The (0001) surface of geikielite (MgTiO3) (R-3) was studied in r2SCAN meta-GGA, where its surface energy equals 1.21 J/m².
ZrMo2B2 (P4/mbm) was studied in r2SCAN meta-GGA, where its net moment equals 0.00 μB per atom.
Sc5In2Bi2 (Cmce) was studied in r²SCAN+rVV10 (remark: the magnetic order is undecided), where its net moment equals 0.09 μB per atom.
NaAg4Ga2 (#139) was studied in r2SCAN meta-GGA, where its bulk modulus equals 72 GPa.
Within r2SCAN meta-GGA, Ba2In7Ge (#99) is found to have an energy of formation of -0.48 eV per atom.
a (100)-oriented Li2Pt2Sn surface (#2) was studied in r²SCAN+rVV10, where its work function equals 3.14 eV.
PrY3Zn2 (#123) was studied in the Hubbard-I limit (on PBEsol, with multiplets scaled to measurement), where its f ion's valence in the Hubbard-I limit equals 3 and its energy to bring an electron from the filled bands into the f shell, in the Hubbard-I limit equals 2.2 eV.
CaZn2O3 (#36) was studied in derived from AMSET without the carriers' screening of phonons (r²SCAN's bands fitted to HSE06's, with spin-orbit coupling), and from the phonons' Boltzmann equation (r²SCAN), where its peak figure of merit with holes at 900 K for the lattice scaled from 300 K equals 0.084.
Within r2SCAN meta-GGA, CuIn3P2Te2 (#115) is found to have an electronic permittivity by r2SCAN of 11.63.
Within r2SCAN meta-GGA, ZnAlPS (#31) is found to have a volume of 20.0 Å³ per atom.
tetragonal spinel CuCr2O4 was studied in r²SCAN+U with independent particles and r²SCAN+U's gap, where its spread of the onset of absorption between polarisations equals 0.18 eV, its electronic permittivity by independent particles equals 8.00, its absorption coefficient at 589 nm equals 9.70 per μm and its limiting solar efficiency of a film 30 nm thick equals 5.3 %.
ScNi2In (Fm-3m) was studied in r2SCAN meta-GGA, where its density equals 7.65 g/cm³, its energy above competing phases equals 7 meV/atom, its cohesive energy equals 4.39 eV/atom and its states at Fermi level equals 0.58 per eV per atom.